{"formula": "hafnium titanium vanadium silicide Hf₂Ti₂VSi₃", "sg": "Pm, monoclinic", "case": "-1.5% biaxial strain in the (010) plane", "xc": "DFT-PBE", "maximum first-shell Hf–neighbour separation r_max [angstrom]": 2.862, "out-of-plane strain normal to (010) [%]": 1.647}
{"formula": "titanium tantalum oxide TiTaO₄", "sg": "P-4m2, tetragonal", "case": "at 4.5 GPa", "xc": "DFT-PBEsol", "magnetic moment per atom [μB per atom]": 0.15}
{"formula": "lanthanum iron aluminum oxide La₂FeAlO₆", "sg": "P4/mmm, tetragonal", "xc": "SCAN", "remark": "doubtful", "maximum spin magnetic moment on a single atom [μ_B]": 2.318}
{"formula": "Ag2CuAl", "sg": "Cm", "case": "Cm order with 100% unlike pairs", "xc": "DFT-r2SCAN", "cell volume per atom [Å³ per atom]": 15.1}
{"formula": "niobium titanium oxide Nb₂TiO₆", "sg": "P-3m1, trigonal", "xc": "DFT-PBEsol", "cell volume per atom [Å³ per atom]": 9.8}
{"formula": "Gd-Y-Fe compound Gd₃Y₃Fe₂₃", "sg": "R3m, rhombohedral", "xc": "PBE+U", "magnetic moment per atom [μB per atom]": 0.95, "expt.": "Gd3Y3Fe23 (Th6Mn23 type, Fm-3m): saturation moment per atom 0.876 μB (powder, 4.2 K, Faraday magnetometry)"}
{"formula": "trilayer nickelate La-438", "case": "+1% biaxial strain in the (001) plane", "xc": "CHGNet 0.3.0 (machine-learned potential)", "E(ε) − E(0) [meV atom⁻¹]": 1.859, "mean in-plane stress (negative in compression) [GPa]": 2.188}
{"formula": "gold aluminum selenide AuAlSe₂", "sg": "P3m1, trigonal", "xc": "DFT-PBEsol", "density ρ [g/cc]": 6.421, "average distance from each atom to its closest neighbor [angstrom]": 2.437, "lattice parameter a [angstrom]": 4.127, "mean Al-site bond distance (CN = 4) [angstrom]": 2.507}
{"formula": "hafnium platinum nickel germanide Hf₄Pt₃NiGe₄", "sg": "R3m, rhombohedral", "xc": "optB88-vdW", "calculated energy band gap [eV]": 0.78}
{"formula": "ordered Cd₀.₄Zn₀.₆Se₀.₂Te₀.₈", "sg": "R3m, rhombohedral", "case": "at 0.5 GPa", "xc": "B3LYP", "calculated minimum vertical band gap [eV]": 1.653}
{"formula": "vanadium tin sulfide VSnS₄", "case": "ultrathin sheet, -2% biaxial strain in its plane", "xc": "DFT-HSE06", "remark": "doubtful: the run may have ended in a false, metastable or unconverged electronic or spin state", "magnetic moment per atom [μB per atom]": 0.18}
{"formula": "bismuth triselenide", "case": "ultrathin sheet", "xc": "revPBE", "calculated minimum vertical band gap [eV]": 1.295}
{"formula": "orthorhombic dicalcium silicide", "case": "+3.6% shear strain between [100] and [010]", "xc": "DFT-r2SCAN", "minimum optical phonon frequency ω_min at the Γ point (imaginary modes negative) [1/cm]": 92.45}
{"formula": "ordered AlP₀.₅As₀.₂₅Sb₀.₂₅", "sg": "Pmm2, orthorhombic", "case": "-2% uniaxial strain along [010]", "xc": "DFT-PBEsol", "lattice parameter a [angstrom]": 4.028, "lattice parameter b [angstrom]": 7.899, "cell parameter along the c axis [angstrom]": 5.738, "density ρ [g/cc]": 3.334, "average distance from each atom to its closest neighbor [angstrom]": 2.424, "minimum first-shell distance around Al [angstrom]": 2.389}
{"formula": "In2GaAlSb4", "sg": "R3m", "xc": "DFT-r2SCAN", "remark": "doubtful: the gap is so narrow that the bands may be crossed or inverted", "calculated minimum vertical band gap [eV]": 0.082}
{"formula": "Ag-Cu-Co compound AgCu₂Co₂", "sg": "R3m, rhombohedral", "xc": "EAM (force field)", "minimum optical phonon frequency ω_min at the Γ point (imaginary modes negative) [1/cm]": 48.84}
{"formula": "ordered Al₀.₅Ga₀.₅N", "sg": "C2/m, monoclinic", "xc": "SevenNet-0 (machine-learned potential)", "remark": "doubtful: it includes the strain energy of another functional's geometry", "E_f [eV per atom]": -0.54}
{"formula": "perovskite caesium cadmium fluoride", "case": "-1% biaxial strain in the (001) plane", "xc": "DFT-r2SCAN", "density ρ [g/cc]": 5.629, "average distance from each atom to its closest neighbor [angstrom]": 2.413, "minimum first-shell distance around Cd [angstrom]": 2.221, "maximum first-shell Cd–neighbour separation r_max [angstrom]": 2.259, "out-of-plane strain normal to (001) [%]": 0.682, "expt.": "unstrained CsCdF3 (perovskite (cubic), Pm-3m): density 5.639 g/cm³ (298 K, X-ray)"}
{"formula": "famatinite-type Cu₃AsSe₄", "case": "-1.5% uniaxial strain along [001]", "xc": "DFT-PBEsol", "lattice parameter a [angstrom]": 5.573, "cell parameter along the c axis [angstrom]": 10.81, "density ρ [g/cc]": 5.750, "average distance from each atom to its closest neighbor [angstrom]": 2.374, "minimum first-shell distance around Se [angstrom]": 2.357, "maximum first-shell Se–neighbour separation r_max [angstrom]": 2.469, "expt.": "unstrained Cu3AsSe4 (I-42m): density 5.61 g/cm³; unstrained Cu3AsSe4 (tetragonal, sphalerite-like, I-42m): a = 5.57, c = 10.957 Å"}
{"formula": "Hg₆SSe₅", "sg": "P3m1, trigonal", "xc": "PET-MAD-S 1.6 (machine-learned potential)", "bulk elastic modulus [GPa]": 48}
{"formula": "tin zinc sulfide SnZnS₂", "sg": "P-6m2, hexagonal", "xc": "r2SCAN+rVV10", "remark": "doubtful", "reciprocal of the direction-averaged inverse hole effective mass [m0]": 0.502}
{"formula": "ordered Sc₀.₅In₀.₅N", "sg": "R-3m, rhombohedral", "xc": "HSEsol", "calculated minimum vertical band gap [eV]": 3.745}
{"formula": "hexagonal zinc(II) sulfide", "case": "started as wurtzite", "xc": "PET-MAD-S 1.6 (machine-learned potential)", "cell volume per atom [Å³ per atom]": 19.6, "expt.": "volume 19.81 Å³/atom (diffraction)"}
{"formula": "Tb5Ni2Bi", "sg": "I4/mcm", "xc": "DFT-PBE", "E_f [eV per atom]": -0.45}
{"formula": "calcium palladium silicide CaPd₂Si₂", "sg": "I4/mmm, tetragonal", "xc": "DFT-PBE", "remark": "without LO-TO splitting", "maximum zone-center phonon frequency (no LO-TO splitting) [1/cm]": 366}
{"formula": "magnesium monosulfide", "sg": "P6₃mc, hexagonal", "xc": "HSE06@PBE", "calculated energy band gap [eV]": 4.49}
{"formula": "tantalum(V) oxide", "sg": "Pmmn, orthorhombic", "case": "-2.4% biaxial strain in the (001) plane", "xc": "DFT-PBEsol", "cell volume per atom [Å³ per atom]": 13.4, "expt.": "unstrained Ta2O5 (Pmmm): volume 12.73 Å³/atom (diffraction)"}
{"formula": "L12 scandium trialuminide", "sg": "Pm-3m, cubic", "case": "+0.75% biaxial strain in the (001) plane", "xc": "DFT-PBE", "density ρ [g/cc]": 2.987, "average distance from each atom to its closest neighbor [angstrom]": 2.909, "minimum first-shell distance around Sc [angstrom]": 2.909, "maximum first-shell Sc–neighbour separation r_max [angstrom]": 2.925, "out-of-plane strain normal to (001) [%]": -0.371, "expt.": "unstrained ScAl3 (Pm-3m): density 3.032 g/cm³ (X-ray density)"}
{"formula": "BaSrTiSnO₆", "sg": "F-43m, cubic", "xc": "HSE06+D3(BJ)-ATM", "calculated minimum vertical band gap [eV]": 5.016}
{"formula": "PbSiGe₂", "sg": "P-4m2, tetragonal", "case": "+1% uniaxial strain along [110]", "xc": "AM05", "calculated energy band gap [eV]": 0.00}
{"formula": "cubic Cs3AlF6", "sg": "Fm-3m", "xc": "DFT-PBE", "calculated minimum vertical band gap [eV]": 6.673}
{"formula": "α-quartz silicon(IV) oxide", "case": "at 3 GPa", "xc": "DFT-PBE", "remark": "doubtful", "reciprocal of the direction-averaged inverse hole effective mass [m0]": 3.204}